Calculated properties

[DFT-PBE] hcp lanthanum [P63/mmc]: volume = 39.5 Å³ per atom; vs experiment: La (Fm-3m): volume 37.03 Å³/atom (diffraction)
[DFT-PBE] rock-salt ScS [Fm-3m], +1% biaxial strain in the (111) plane: density of states within about 0.2 eV of the Fermi level = 0.505 states/eV per atom, mean Fermi velocity = 7.496 10⁵ m/s, Drude plasma energy (mean over directions) = 6.722 eV, Drude plasma energy (in the basal plane) = 6.706 eV, Drude plasma energy (along c) = 6.755 eV, resistivity times mean free path, ρλ (mean over directions) = 8.669 10⁻¹⁶ Ω m²
[DFT-PBEsol] AlB2-type scandium diboride [P6/mmm], (10-10) biaxial strain, ε = -0.8%: phonon-limited resistivity at 300 K = 7.5 μΩ cm; vs experiment: unstrained ScB2 (P6/mmm): resistivity 15 μΩ cm (295 K)
[PET-MAD-S 1.6 (machine-learned potential)] L12 ScPt3 [Pm-3m], +4.5% uniaxial strain along [001]: energy relative to the unstrained cell = 16.12 meV/atom, uniaxial stress, positive in tension = 7.453 GPa
[DFT (r2SCAN)] BaHgO2 [R-3m] (remark: without LO-TO splitting): highest zone-center phonon = 642 cm⁻¹
[DFT-PBEsol] TiNiSb [F-43m]: density of states within about 0.2 eV of the Fermi level = 1.203 states/eV per atom, mean Fermi velocity = 2.328 10⁵ m/s, shear modulus (Hill average) = 63.80 GPa, Young's modulus (Hill average) = 166.1 GPa, elastic constant C11 = 226.6 GPa, elastic constant C12 = 96.29 GPa
[r2SCANh] zinc-blende gallium arsenide [F-43m], -4.5% biaxial strain parallel to (111), zero out-of-plane strain: computed smallest direct gap = 1.954 eV; vs experiment: unstrained GaAs (sphalerite, F-43m): band gap 1.42 eV (298 K)
[DFT (LDA)] rutile tin dioxide [P42/mnm]: hole mass (harmonic mean over directions) = 1.364 m_e
[DFT-PBE] AgCuGe2 [P-3m1]: volume = 18.3 Å³ per atom
[DFT-PBEsol] TlSe-type thallium indium ditelluride: elastic constant C33 = 62.28 GPa, elastic constant C44 = 16.98 GPa, Poisson's ratio (Hill average) = 0.256, longitudinal speed of sound in a polycrystal = 2.513 km/s, transverse speed of sound in a polycrystal = 1.439 km/s, elastic Debye temperature = 150.7 K; vs experiment: Debye temperature 148 K (TlSe type)
[DFT-PBEsol] NiAs-type scandium monotelluride, uniaxial [0001] strain of +1.2%: resistivity times mean free path, ρλ (in the basal plane) = 20.69 10⁻¹⁶ Ω m², resistivity times mean free path, ρλ (along c) = 12.34 10⁻¹⁶ Ω m², energy relative to the unstrained cell = 0.626 meV/atom, uniaxial stress, positive in tension = 0.683 GPa
[DFT-PBE] BiIn2 [Fm-3m]: density of states within about 0.2 eV of the Fermi level = 0.700 states/eV per atom, mean Fermi velocity = 5.454 10⁵ m/s